[DFT (LDA)] β-Zn2P2O7 (C2/m): volume per atom = 10.5 A^3/atom; vs measured: Zn2P2O7 (C2/c): volume 10.96 Å³/atom (diffraction)
[DFT (r2SCAN)] NbO6Pb2Sc (P4/mmm): volume per atom = 13.5 A^3/atom
[DFT (r2SCAN)] GeRu2 (Fm-3m): volume per atom = 15.6 A^3/atom
[DFT-PBEsol] HgO2 (Pa-3): volume per atom = 13.8 A^3/atom; vs measured: HgO2 (Pbca): volume 14.62 Å³/atom (diffraction)
[optB88-vdW] full-Heusler AlCo2Fe, +1.5% [111] uniaxial strain: volume per atom = 11.6 A^3/atom
[r2SCAN+rVV10] NiRhZr6 (Pm-3): volume per atom = 19.5 A^3/atom
[r2SCAN+rVV10] CoPS4 (C2/m): volume per atom = 17.2 A^3/atom
[DFT (r2SCAN)] Mo (Fddd): volume per atom = 16.0 A^3/atom; vs measured: Mo (Im-3m): volume 15.57 Å³/atom (diffraction)
[PET-MAD-S 1.6 (machine-learned potential)] PbSiN2 (I-42d): volume per atom = 13.4 A^3/atom
[DFT (r2SCAN)] Zn2SnSiAs4 (I-42m): volume per atom = 23.2 A^3/atom
[mBEEF] Al2GaN4Sc (Pmm2), (001)-plane biaxial strain: +2%: volume per atom = 11.8 A^3/atom
[PET-OMAD-S (machine-learned potential)] AlB5N6 (R3): volume per atom = 6.6 A^3/atom
[DFT-PBEsol] Br4Cl2CsLiZr (C2): volume per atom = 34.8 A^3/atom
[hybrid DFT (HSE06)] AuC4K3N4 (R3c) (remark: doubtful: the cell isn't fully relaxed): volume per atom = 21.1 A^3/atom
[PET-OMAD-S (machine-learned potential)] baddeleyite (O2Zr): volume per atom = 11.6 A^3/atom; vs measured: volume 11.72 Å³/atom (diffraction)
[HISS] CN2SiTa4 (Pmm2): volume per atom = 12.2 A^3/atom